Within PET-OMat-S (machine-learned potential), MoTa2C3 (C2/m, no. 12) is found to have an average volume per atom of 11 Å3/atom.

Within r2SCAN, BaSrHf2O6 (P4/mmm) (-1% uniaxial strain along [001]) is found to have an elastic strain energy of 1.580 meV per atom and a σ (uniaxial, tension positive) of -3.453 GPa.

HfAg2BaTe4 (Cmm2, no. 35) (at 4 GPa) was studied in PBE, where its average volume per atom equals 31 Å3/atom.

Experiment gives unstrained Mn3Sn0.5Ge0.5C (alloy, Pm-3m) a saturation moment per atom of 0.144 μB (1.8 K, isothermal magnetization M(H)). ordered Mn3Sn0.5Ge0.5C (P4/mmm, no. 123) (-4.5% biaxial strain parallel to (001), zero out-of-plane strain) was studied in PBEsol, where its magnetic moment per atom equals 0.5 μB/atom.

SnCa2PBr3 (P4/mmm, no. 123) (under uniaxial strain of +1.5% in the [100] direction, other dimensions fixed) was studied in PBEsol, where its density of states within about 0.2 eV of the Fermi energy equals 0.127 states/eV per atom, its elastic strain energy equals 1.691 meV per atom and its σ (uniaxial, tension positive) equals 1.274 GPa.

Bi2CdO4 (I4/mmm) (at 4 GPa) was studied in PBEsol, where its unit-cell parameter a equals 4.167 Å, its c-axis length equals 11.65 Å, its mass per unit volume equals 9.755 g/cm3 and its average nearest-neighbour interatomic distance equals 2.258 Å.

A freestanding sheet of rhenium ditelluride was studied in CHGNet 0.3.0 (machine-learned potential) (remark: without LO-TO splitting), where its ω_max(Γ) equals 185 1/cm.

Ru4LaGdSi4 (Cmmm, no. 65) was studied in MACE-MPA-0 (machine-learned potential), where its average volume per atom equals 18 Å3/atom.

Measurements on unstrained Cr4AlCuS8 (cubic breathing pyrochlore (A-site ordered spinel), F-43m) find a = 9.903 Å (25 K, powder XRD). Within PBE, Cr4AlCuS8 (F-43m, no. 216) (-0.5% (111) biaxial strain) is found to have a unit-cell parameter a of 9.941 Å, a mass per unit volume of 3.752 g/cm3, an average nearest-neighbour interatomic distance of 2.315 Å, a shortest center-to-vertex distance in the S coordination polyhedron of 2.288 Å, a longest S bond length in the first coordination shell of 2.448 Å and a (111) out-of-plane strain of 0.382 %.

Within PBE, copper cobalt tin selenide (C2, no. 5) is found to have a magnetic moment per atom of 0.0 μB/atom.

Experimentally, unstrained Cs3Sb (alloy, Fd-3m) has a band gap of 1.6 eV (300 K). cubic cesium antimonide (Fm-3m, no. 225) (under uniaxial strain of -1.2% in the [110] direction) was studied in HSE06@PBE, where its theoretical direct gap Eg,dir equals 1.796 eV.

A freestanding sheet of molybdenum diselenide (both in-plane lattice constants changed by -1.5%) was studied in GFN1-xTB (tight binding), where its softest optical mode frequency at q = 0 (negative if unstable) equals 143.0 1/cm.